Calculated properties

Task: estimate the RPBE result for the (10-10) surface of Ti4GaAlN2 [P-6m2].
Answer: OH adsorption energy (RPBE) -1.49 eV, RPBE-calculated chlorine adsorption energy ΔE_Cl* -1.83 eV and RPBE adsorption energy of Cl relative to that of OH -0.339 eV

Task: estimate the r2SCAN meta-GGA result for Y16MgRu15O48 [P-1] (remark: the magnetic order is undecided).
Answer: net magnetic moment μ 0.20 μ_B/atom

Task: estimate the r2SCAN+rVV10 result for InGaBi2(102) [I-42d].
Answer: E_surf 0.47 J/m^2

Task: estimate the r2SCAN meta-GGA result for Hf5MoSi4 [P4/m].
Answer: enthalpy of formation -0.83 eV atom⁻¹

Q: What does HSE06 hybrid DFT give for YInO3 [Pnma]?
A: The theoretical E_g (direct) is 4.28 eV and the theoretical electronic band gap E_g with SOC included is 4.27 eV.
As measured, YInO3 (P63cm) has a band gap of 3.8 eV (powder, diffuse reflectance edge).

Task: estimate the r2SCAN meta-GGA result for C16 Zr2Ni(310) [I4/mcm] (NSP calculation).
Answer: workfunction 3.60 eV

Task: estimate the r2SCAN meta-GGA result for Mg16TiAl12 [I-43m] (remark: the magnetic order is undecided).
Answer: maximum local magnetic moment 0.88 Bohr magnetons, magnetization 0.02 T, magnitude of the spin polarization at the Fermi level 15 % and energy gain of the FM state over the most stable alternative spin configuration 1 meV per magnetic atom

Task: estimate the DFT (PBEsol) result for CaPt4Ga2(111) [P42/mnm].
Answer: workfunction 4.00 eV

Q: What does r2SCAN meta-GGA give for MgPdGa [Pnma]?
A: The V/N is 16.4 Å3/atom.

Task: estimate the r2SCAN meta-GGA result for Bi4Ta2O11 [P-1].
Answer: hole polaron level depth (ε_pol − E_VBM) 1.38 eV and self-trapping energy E_ST of a hole 0.591 eV

Task: estimate the r2SCAN meta-GGA result for KZn4P3 [R-3m].
Answer: volumetric mass density 4.10 g/cm³, formation energy ΔE_cp relative to the most competing phases -8 meV atom⁻¹ and E_coh 2.52 eV atom⁻¹

Q: What does r2SCAN meta-GGA give for a (112) slab of paramelaconite (Cu4O3)?
A: The ΔE_H* (r2SCAN) is -0.931 eV.

Q: What does HSE06+D3 give for Sc15In16HfS48 [P1]?
A: The net magnetic moment μ is 0.00 μ_B/atom.

Task: estimate the r2SCAN+rVV10 result for HgCdAsCl [Pmma].
Answer: enthalpy of formation -0.55 eV atom⁻¹

Task: estimate the HSE06 with spin-orbit coupling where it matters, at 300 K result for Mg2ZnO3 [Cmc21].
Answer: electron density-of-states effective mass (HSE06) 0.35 m_0

Task: estimate the r2SCAN meta-GGA result for luzonite-type InGa3As4.
Answer: enthalpy of formation -0.42 eV atom⁻¹